{"formula": "C10H10O4S2", "sg": "P-1", "xc": "r²SCAN+D3(BJ)", "average volume per atom [Å³ per atom]": 9.7, "expt.": "volume 10.29 Å³/atom (296 K, diffraction)"}
{"formula": "UN2O4Br4", "sg": "P-1", "xc": "HSE06+D3(BJ)", "theoretical lowest direct band-gap energy E_dir [eV]": 2.469}
{"formula": "CrSnO2", "sg": "P63/mmc", "case": "UUDD spin arrangement", "xc": "r2SCAN meta-GGA", "theoretical energy band gap [eV]": 0.00}
{"formula": "Sr2Ir2GeSi", "sg": "P4mm", "xc": "DFT-LDA", "remark": "doubtful: it relaxed to a cell whose proportions differ from the given one's by over 8%", "electronic DOS in a window of about ±0.2 eV centered on the Fermi energy [states/eV per atom]": 0.535}
{"formula": "In6MoO12", "sg": "R-3", "xc": "HSE06 hybrid DFT", "ρ_calc [g/cm3]": 6.980, "mean nearest-neighbour distance [angstrom]": 2.010, "lattice parameter a [angstrom]": 9.493, "lattice constant c [angstrom]": 8.933, "⟨d_NN⟩ (In site, 6-fold coordination) [angstrom]": 2.190}
{"formula": "BaPdGa", "sg": "P21/c", "xc": "DFT (PBEsol)", "remark": "without LO-TO splitting", "highest-frequency Γ mode without LO–TO splitting [cm^-1]": 240}
{"formula": "Hf4ZrS8Te2", "sg": "C2/m", "xc": "r²SCAN+D3(BJ)", "lattice parameter a [angstrom]": 22.31, "cell parameter along the b axis [angstrom]": 3.699, "lattice constant c [angstrom]": 9.236, "ρ_calc [g/cm3]": 5.886, "mean nearest-neighbour distance [angstrom]": 2.563, "∠(a, c) of the conventional cell [deg]": 102.9}
{"formula": "YCoZn4", "sg": "F-43m", "case": "at 7.5 GPa", "xc": "optPBE-vdW", "remark": "doubtful: the gap is so narrow that the bands may be inverted", "reciprocal of the direction-averaged inverse hole effective mass [m_e]": 0.172}
{"formula": "α-elemental boron", "case": "(11-20) plane strained biaxially by +2.4%", "xc": "HSE06 hybrid DFT", "lattice parameter a [angstrom]": 4.958, "lattice constant c [angstrom]": 12.80, "ρ_calc [g/cm3]": 2.409, "mean nearest-neighbour distance [angstrom]": 1.735, "minimum first-shell distance around B [angstrom]": 1.698, "longest B bond length in the first coordination shell [angstrom]": 2.061, "expt.": "unstrained B (alpha, rhombohedral, R-3m): a = 4.917, c = 12.593 Å (single crystal, 300 K, hexagonal setting, single-crystal X-ray diffraction); unstrained B (β, R-3m): density 2.34 g/cm³ (single crystal, 293 K)"}
{"formula": "VRu2Ga", "sg": "Pm-3m", "xc": "TPSS", "remark": "doubtful: it includes the strain energy of another functional's geometry", "ΔE_f [eV per atom]": -0.46}
{"formula": "Nb2MoO8", "sg": "Cmm2", "xc": "PET-OMat-S (machine-learned potential)", "average volume per atom [Å³ per atom]": 14.6}
{"formula": "V2Mn", "sg": "P-3m1", "xc": "PET-OMat-S (machine-learned potential)", "ΔE_f [eV per atom]": -0.22}